{"compound": "Al2O3", "space_group": "#14", "method": "DFT-r2SCAN", "shear modulus [GPa]": 120, "Young's modulus [GPa]": 301, "measured": "Al2O3 (R-3c): shear modulus 163 GPa (ceramic, pore-free); Al2O3 (phase not stated): Young's modulus 370 GPa (ceramic, 96% purity)"}
{"compound": "MgNb3Ru4", "space_group": "#139", "system": "point defect V_Nb^0, Nb-rich chemical potentials", "method": "DFT-r2SCAN", "formation energy [eV]": 1.8}
{"compound": "CsY3Hf2Zr2N8", "space_group": "#166", "method": "r2SCAN+rVV10", "volume [Å³ per atom]": 14}
{"compound": "Sn4SbTe2", "space_group": "R-3m", "method": "r2SCAN+rVV10", "volume [Å³ per atom]": 30}
{"compound": "Al3VO6", "space_group": "R32", "system": "(10-14) surface", "method": "r2SCAN+U", "surface energy [J/m²]": 1.7}
{"compound": "FeSi-type RuGe", "method": "the study of doping limits (r2SCAN, against HSE06's band edges)", "n-type doping limit below the conduction-band bottom [eV]": 0.01, "p-type doping limit above the valence-band top [eV]": -1.23}
{"compound": "Sr3Ca3CuNi4O15", "space_group": "#5", "method": "DFT-r2SCAN", "bulk modulus [GPa]": 113}
{"compound": "La3BiS3", "space_group": "#198", "method": "an optimally tuned hybrid with spin-orbit coupling", "theoretical band gap [eV]": 1.2}
{"compound": "ordered W0.875Mo0.125 (110) surface", "space_group": "#229", "method": "DFT-r2SCAN", "remark": "on the W3Mo side of (110), next to Mo and W", "barrier to splitting adsorbed H2O in r2SCAN [eV]": 0.40, "transition-state energy for splitting H2O in r2SCAN [eV]": -0.22}
{"compound": "pyrochlore Tm2Pt2O7", "method": "DFT-HSE06", "remark": "4f levels left out", "theoretical least direct gap [eV]": 3.84, "theoretical band gap with spin-orbit coupling [eV]": 3.25}
{"compound": "Hf2OsSi2 (201) surface", "space_group": "#127", "method": "DFT-r2SCAN", "work function [eV]": 4.3}
{"compound": "SrAg2Si2", "space_group": "#139", "method": "r2SCAN+rVV10", "formation energy [eV per atom]": -0.3}
{"compound": "Ba4Sc3O8", "space_group": "I4/mmm", "system": "(103) surface", "method": "DFT-r2SCAN", "remark": "may be polar", "surface energy [J/m²]": 0.7}
{"compound": "Mn5GaB2", "space_group": "#140", "method": "DFT-r2SCAN", "density [g/cm³]": 7.02, "energy above competing phases [meV/atom]": 93, "cohesive energy [eV/atom]": 4.15, "states at Fermi level [per eV per atom]": 0.36}
{"compound": "Si2BC2P (100) surface", "space_group": "#36", "method": "r2SCAN+rVV10", "surface energy [J/m²]": 2.6}
{"compound": "CsHf2Zr2N5", "space_group": "#166", "method": "DFT-r2SCAN", "formation energy [eV per atom]": -1.6}
{"compound": "RaTaO3", "space_group": "#221", "method": "DFT-r2SCAN", "density [g/cm³]": 10.68, "energy above competing phases [meV/atom]": 59, "cohesive energy [eV/atom]": 6.62, "states at Fermi level [per eV per atom]": 0.24}
{"compound": "rock-salt YS", "space_group": "Fm-3m", "system": "(001) surface", "method": "r2SCAN+rVV10", "surface energy [J/m²]": 0.8}
{"compound": "ordered W0.5Mo0.5B (110) surface", "space_group": "#109", "method": "DFT (LDA)", "work function [eV]": 5.0}
{"compound": "PtGaSi (0001) surface", "space_group": "#166", "method": "DFT-r2SCAN", "work function [eV]": 4.5}
{"compound": "Rb2BaSiO4", "space_group": "#12", "method": "DFT (LDA)", "formation energy [eV per atom]": -2.7}
{"compound": "LiGa2PN4", "space_group": "#82", "method": "DFT-HSE06", "theoretical least direct gap [eV]": 4.86, "theoretical band gap with spin-orbit coupling [eV]": 4.26, "density [g/cm³]": 4.79, "energy above competing phases [meV/atom]": 63}
{"compound": "Mg3Nb6O11 (0001) surface", "space_group": "#164", "method": "DFT-r2SCAN", "surface energy [J/m²]": 1.6}
{"compound": "NaLa2OsO6", "space_group": "P21/c", "method": "DFT-r2SCAN", "volume [Å³ per atom]": 13, "measured": "volume 13.38 Å³/atom (294 K, diffraction)"}